Calculated properties

Within HSE06, orthorhombic perovskite neodymium scandium oxide (remark: 4f levels left out) is found to have a computed band gap of 6.15 eV. Experimentally, NdScO3 (Pnma) has an optical gap of 5.52 eV (extrapolated as a direct edge, at an unstated temperature, by spectroscopic ellipsometry, on a film).